With PBEsol, we obtain for substitutional aluminum on the silicon site (AlSi) (5-fold site) in Ca2Pd4SnSi3 [P-4m2] (site fraction 1/12) a DOS near E_F (about ±0.4 eV) of 0.477 states/eV per atom.

With r²SCAN, we obtain for a neutral Ir vacancy (site 3 of 4) in V2Ir9Cu [P4/mmm] (48-atom cell) an average outward relaxation of the first-neighbor shell around the defect of -0.044 angstrom and a largest host-atom relaxation distance of 0.064 angstrom.

Calculations on a (10-11) slab of SrTiO3 [R-3] (4.4 Å thick layer) with HSE06 yield a computed direct band gap of 4.811 eV. In the lab, bulk SrTiO3 (cubic perovskite) shows a smallest direct gap of 3.75 eV (298 K, Gamma-Gamma).

Calculations on substitutional tungsten on the niobium site (WNb) in MgNb2Ir2 [P4/mbm] (site fraction 1/12) with r²SCAN yield a substitution energy E_sub of 1.02 eV.

Calculations on substitutional niobium on the indium site (NbIn) (10-fold site) in TlSe-type InTe (site fraction 1/16) with r²SCAN (remark: doubtful: the cell's symmetry or starting geometry may have kept it from a lower structure) yield an average distance from the impurity site to the 10 nearest atoms of 3.280 angstrom and a change in average atomic volume of -5.994 %.

With r²SCAN, we obtain for substitutional bromine on the iodine site (BrI) in a sheet of AcPtI (with 5.56% bromine) an ionization potential (IP) of 4.96 eV.

Calculations on a 2D form of Hf3S5Te [P31m] (2L) with mBEEF (remark: doubtful) yield a CBM depth below vacuum of 5.13 eV.

With EV93, we obtain for a (110) slab of B2 OsAl (8.5 Å thick layer) a work function Φ of 4.38 eV.

Calculations on the (100) surface of Ta2Nb4CN5 [C2/m] (16.9 Å film) with LDA yield a DOS near E_F (about ±0.2 eV) of 0.340 states/eV per atom.

Calculations on La2ZnIrO6 [P21/c] with r²SCAN+D3(BJ) yield a largest local spin magnetic moment μ_spin of 0.528 μB. In experiments on La2ZnIrO6 (P21/c), the ordered moment is 0.87 μB (monoclinic double perovskite, for Ir, 1.8 K, neutron powder diffraction).

Calculations on a (010) slab of Ba2HgO2Br2 [C2/m] (10.6 Å thick layer) with PBEsol yield a computed band gap of 3.05 eV.

With HSE06, we obtain for Ca4Pd3Zn [Pmm2] a DOS near E_F (about ±0.4 eV) of 0.386 states/eV per atom.